We ran HSE06 on hexagonal BaCuSn [P6̄m2] and found that its computed electronic band gap is 0.00 eV.

We ran DD-RSH-CAM+SOC on Cs3RbTe2 [P-4m2] (+1.5% biaxial strain in the (001) plane) and found that its computed electronic band gap is 3.44 eV.

We ran DSH+SOC on triclinic ClLuMoO₄ [P1̄] (+1% equibiaxial strain in (001)) and found that its computed electronic band gap is 5.36 eV.

When trigonal AlBN₂ [P3m1] is calculated with PBEsol0, the computed electronic band gap is 6.20 eV.

We ran HSE06 on trigonal Ba₃OS₂ [P3̄m1] and found that its computed electronic band gap is 3.08 eV.

When Ti2S3 [C2/m] is calculated with LDA, the computed electronic band gap is 0.00 eV.

We ran MN12-SX on trigonal Cu₂LaO₄Sc [P3̄m1] and found that its computed electronic band gap is 3.58 eV.

We ran LDA on orthorhombic BGa₂Sb₃ [Imm2] (remark: doubtful: the gap is so narrow that the bands may be crossed or inverted) and found that its computed electronic band gap is 0.03 eV.

We ran HSE06 on monoclinic Ag₂Al₂Cu₃ [C2/m] ([001] axis strained by -3%, remaining dimensions unchanged) and found that its computed electronic band gap is 0.00 eV.

We ran r2SCAN on C49 Si₂Ti ([001] axis strained uniaxially by +3%) and found that its computed electronic band gap is 0.00 eV. Measurements on unstrained Si2Ti (C49, Cmcm) find a band gap of 0 eV (metallic, no gap).

We ran DD-r2SCANH on defect chalcopyrite In₂Te₄Zn and found that its computed electronic band gap is 1.92 eV. Measurements on In2Te4Zn (I-4) find a band gap of 1.4 eV (roughly, a direct gap, at an unstated temperature, by optical absorption).

We ran rSCAN on chalcopyrite P₂SnZn [I4̄2d] ([001] axis strained by +1.6%, remaining dimensions unchanged) and found that its computed electronic band gap is 1.12 eV. When P2SnZn (chalcopyrite, I-42d) is measured, the band gap is 1.45 eV (300 K, direct, undoped).

When rhombohedral Pb₄SnTe₅ [R3̄m] is calculated with rev-vdW-DF2, the computed electronic band gap is 0.70 eV. Measurements on Pb0.8Sn0.2Te (alloy, Fm-3m) find a band gap of 0.21 eV (300 K, p-type, electrolyte contact, near-surface region, capacitance-voltage extrapolation).

We ran HSE06 on InAsO4 [Cmmm] and found that its computed electronic band gap is 1.94 eV.

When TiMoNi [Fmmm] is calculated with HSE06, the computed electronic band gap is 0.00 eV.

We ran revM06 on BaPbHgO2Br2 [Cm] and found that its computed electronic band gap is 5.53 eV.

When Al₂MgO₄ spinel (-1.6% equibiaxial strain in (111)) is calculated with HSE06, the computed electronic band gap is 7.38 eV.

We ran DD-r2SCANH on triclinic Al₃As₄GaMg₄O₄ [P1] and found that its computed electronic band gap is 2.50 eV.

When rhombohedral Cl₃Si [R3̄] (external pressure of 8 GPa) is calculated with LAK, the computed electronic band gap is 5.31 eV.

We ran HSE06 on hexagonal NaPRb₂ [P6₃/mmc] (-1.5% equibiaxial strain in (0001)) and found that its computed electronic band gap is 0.83 eV.

When tetragonal AgBaGeNaSe₄ [I4̄] (in the NaBaAgSnSe₄ lattice) is calculated with r2SCAN+rVV10, the computed electronic band gap is 1.37 eV.

We ran HSE12s on WZrS2Se2 [P3m1] (+1.6% biaxial strain in the (0001) plane) and found that its computed electronic band gap is 0.00 eV.

When triclinic BiIn₃Te₄Zn [P1] is calculated with r2SCAN+D3(BJ), the computed electronic band gap is 0.97 eV.

We ran DD-RSH-CAM on tetragonal Al₃AsP₂ [I4̄m2] (+2% equibiaxial strain in (001)) and found that its computed electronic band gap is 2.08 eV.

We ran HSE06 on monoclinic Cr₅Cu [P2/m] and found that its computed electronic band gap is 0.00 eV.

We ran LDA on LaPtI [P-3m1] (+2.25% biaxial strain in the (0001) plane) and found that its computed electronic band gap is 0.94 eV.

We ran HSE06 on rhombohedral Hf₂In₂N [R3̄m] (in the Ti₂In₂N lattice) and found that its computed electronic band gap is 0.00 eV.

When Al5P2As3 [I-4m2] is calculated with LDA, the computed electronic band gap is 1.33 eV.

When normal spinel O₄SnZn₂ (in the Zn₂PbO₄ lattice) is calculated with HSE06, the computed electronic band gap is 2.19 eV.

We ran SCAN on tetragonal Al₂CaTe₄ [I422] and found that its computed electronic band gap is 1.75 eV.

We ran r2SCANh on Li3LaP2 [P-3m1] and found that its computed electronic band gap is 1.23 eV.

When cubic F₃HLi₄ [Pm3̄m] (under +2.25% shear between [110] and [001]) is calculated with r2SCAN+D4, the computed electronic band gap is 7.91 eV.